First-principles data

PBEsol run on Sr3Ca4, (101) film, about 9 Å thick ({710} on the underlying cubic axes), with La for the outermost Ca finished: calculated band gap = 0.00 eV
r2SCAN run on alpha-cristobalite GeO2 (P41212), (100) surface, 10.0 Å film finished: calculated band gap = 4.05 eV [lab value: bulk GeO2 (rutile, P42/mnm): band gap 4.6 eV (single crystal, spectroscopic ellipsometry)]
r2SCAN+rVV10 run on Na₂KP (No. 59), (100) facet, 9.8-Å-thick slab finished: calculated band gap = 0.51 eV
HSE06 run on Ir₈W (No. 139) finished: calculated band gap = 0.00 eV
BEEF-vdW run on AgCuSn (I4/mmm), (100) surface, 4.1 Å film finished: calculated band gap = 0.00 eV
LDA run on Ga₂Mn₂Si, film with its surfaces parallel to the (0001) planes, thickness t ≈ 10 Å (ordered-cell indices), Al substitution at the outermost Ga sites finished: calculated band gap = 0.00 eV
GW (G₀W₀@PBEsol) run on AgCs₃O (No. 194) finished: calculated band gap = 2.20 eV
PBEsol run on AlCo₃ (No. 187), (11-20) facet, 5.1-Å-thick slab finished: calculated band gap = 0.00 eV
PBEsol run on La₂AsSb, film with its surfaces parallel to the (110) planes, thickness ≈ 9 Å, indexed as {100} in the underlying cubic cell, Lu substituted for the outermost La finished: calculated band gap = 0.00 eV
HSE06 run on AlNb₄C₂As (No. 187), (11-20) facet, 8.0-Å-thick slab finished: calculated band gap = 0.00 eV
HSE06 run on NbTaTi₂N₄ (No. 139), (100) facet, 8.6-Å-thick slab finished: calculated band gap = 0.00 eV
HSEsol+SOC run on GaRuMg (No. 107), (110) facet, 9.0-Å-thick slab finished: calculated band gap = 0.00 eV
HSE06 run on AlInBP₃ (No. 156), (11-20) facet, 9.3-Å-thick slab finished: calculated band gap = 1.21 eV
r2SCAN run on FeHfGe (No. 139), (100) facet, 5.6-Å-thick slab finished: calculated band gap = 0.00 eV
r2SCAN run on Sr4TaNb3O14 (Amm2) finished: calculated band gap = 2.95 eV
r2SCANh run on In₄Au₃AgO₈ (No. 166) finished: calculated band gap = 1.21 eV
HSE06 run on Ga₅Ni₄Ru (No. 123), (110) facet, 8.3-Å-thick slab finished: calculated band gap = 0.00 eV
r2SCAN run on Mo₅Nb (No. 12) finished: calculated band gap = 0.00 eV
r2SCAN run on Al₄Ni₂CoIr (No. 107) finished: calculated band gap = 0.00 eV
LDA run on Zn₆Au₃PdNi₂ (No. 107) finished: calculated band gap = 0.00 eV
HSE06 run on Cr₄N (No. 43), (010) facet, 9.2-Å-thick slab finished: calculated band gap = 0.00 eV
HSE06 run on AlNiPtCo (No. 160), (11-20) facet, 6.7-Å-thick slab finished: calculated band gap = 0.00 eV
HSE06 run on Nb2Mn3Al (P63/mmc), (10-10) surface, 12.5 Å film finished: calculated band gap = 0.00 eV
HSE06 run on NiPt₈ (No. 139), (100) facet, 8.2-Å-thick slab finished: calculated band gap = 0.00 eV
MS-PBEl run on Sn₂Pt (No. 14) finished: calculated band gap = 0.00 eV
HSE06 run on Ni₂ScSb (No. 194), (10-10) facet, 10.9-Å-thick slab finished: calculated band gap = 0.00 eV
HSE06 run on Co₂La₂Ge₂N (No. 12), (010) facet, 9.8-Å-thick slab finished: calculated band gap = 0.00 eV
optB86b-vdW run on ZnRh₂Y₂ (No. 71) finished: calculated band gap = 0.00 eV
GAM run on Mn3Au4 (I4/mmm), (110) surface, 7.0 Å film (remark: not the ground state) finished: calculated band gap = 0.00 eV
r2SCAN0 run on Ir₄SbAs₃Te₄ (No. 1) finished: calculated band gap = 2.22 eV
HSE06 run on Zr4SeS7 (R3m) finished: calculated band gap = 1.09 eV
WC run on Mo₂SeTe₃ (No. 10), 2D form, 4 layers thick finished: calculated band gap = 0.67 eV